Simulation summary

* monoclinic CuRuCo₄Ni₄ in P2/m, No. 10: DFT-LDA (remark: doubtful: it includes the strain energy of another functional's geometry) E_f 0.12 eV/atom
* rhombohedral MgSnSe₂ in R-3m, No. 166: DFT (PBEsol) E_f -0.80 eV/atom
* rhombohedral VFe₄AlSn₂ in R-3m, No. 166: r2SCAN meta-GGA E_f 0.18 eV/atom
* monoclinic Sn₃PbCl₈ in Cm, No. 8: DFT (PBEsol) E_f -1.09 eV/atom
* tetragonal KNaLiVS₄ in I-4, No. 82: DFT-LDA E_f -1.17 eV/atom
* tetragonal CaIrNiP₂ in I-4m2, No. 119: r2SCAN meta-GGA E_f -0.85 eV/atom
* triclinic BaSrN₂Cl in P-1, No. 2: r2SCAN+D3(BJ)-ATM E_f -1.46 eV/atom
* monoclinic Sr₂Ca₂Pb₂P₂BiSb in Cm, No. 8: PET-OMAD-S (machine-learned potential) E_f -0.69 eV/atom
* monoclinic MgAg₂ in C2/c, No. 15: DFT-LDA (remark: doubtful: it includes the strain energy of another functional's geometry) E_f -0.20 eV/atom
* CaGa2S2Te2 in C2: rVV10 (remark: doubtful: it includes the strain energy of another functional's geometry) E_f -0.89 eV/atom
* orthorhombic La₂ZnCu₃ in Pmm2, No. 25: r2SCAN meta-GGA E_f -0.24 eV/atom
* hexagonal RbBeAs in P-6m2, No. 187: MACE-MPA-0 (machine-learned potential) E_f -0.35 eV/atom
* monoclinic Au₂ZnSiSe₂S₂ in C2, No. 5: MACE-MPA-0 (machine-learned potential) (remark: doubtful: it relaxed to a cell whose proportions differ from the given one's by over 8%) E_f -0.32 eV/atom
* monoclinic Zn₄SnGeO₈ in C2/m, No. 12: DFT-LDA E_f -1.69 eV/atom
* Ti2Cu in P21/m: OFR2 (remark: doubtful: it includes the strain energy of another functional's geometry) E_f -0.05 eV/atom; vs measured: Ti2Cu (I4/mmm): formation enthalpy -24.6 kJ/mol (calorimetry)
* rhombohedral Mo₄N₃ in R-3m, No. 166: r2SCAN meta-GGA E_f -0.17 eV/atom
* InB3N4 in P-4m2: DFT (PBEsol) E_f -0.58 eV/atom
* tetragonal CaAuZn₂Ge in I4mm, No. 107: HSE06 hybrid DFT E_f -0.47 eV/atom
* hexagonal YPtGe in P6₃mc, No. 186: MACE-MPA-0 (machine-learned potential) E_f -1.11 eV/atom
* rhombohedral Au₂PtZn₄ in R-3m, No. 166: rev-vdW-DF2 (remark: doubtful: it includes the strain energy of another functional's geometry) E_f -0.28 eV/atom
* tetragonal BeCa₃O₄ in I-42m, No. 121: r2SCAN meta-GGA E_f -2.84 eV/atom
* tetragonal Mo₄CuGa in I422, No. 97: PBEsol+SOC (remark: doubtful: it includes the strain energy of another functional's geometry) E_f 0.15 eV/atom
* hexagonal MgZrAu₂Si₂ in P-6m2, No. 187: DFT-LDA (remark: doubtful: it includes the strain energy of another functional's geometry) E_f -0.62 eV/atom
* Ga3P2As in P-4m2: PET-OMat-S (machine-learned potential) E_f -0.38 eV/atom
* monoclinic HgIn₂Te₂Se₂ in P2, No. 3: r2SCAN meta-GGA E_f -0.49 eV/atom
* tetragonal Ta₂V₅ in I4/mmm, No. 139: r2SCAN+D3(BJ)-ATM E_f 0.04 eV/atom
* rhombohedral Sc₂S₂Te in R3m, No. 160: DFT-LDA E_f -1.72 eV/atom
* NaAg3TiS4 in P-43m: DFT-LDA E_f -0.78 eV/atom
* CdPo in F-43m: r2SCAN+rVV10+SOC E_f -0.21 eV/atom
* triclinic Mn₈FeCoGa₂ in P-1, No. 2: PET-OMat-S (machine-learned potential) E_f -0.05 eV/atom
* ZrRuIrSi2 in I-4m2: DFT (PBEsol) E_f -0.91 eV/atom
* anatase TiO₂ in I4₁/amd, No. 141: r2SCAN meta-GGA E_f -3.37 eV/atom; vs measured: formation enthalpy -939.7 kJ/mol, or -3.246 eV/atom (anatase, 298 K)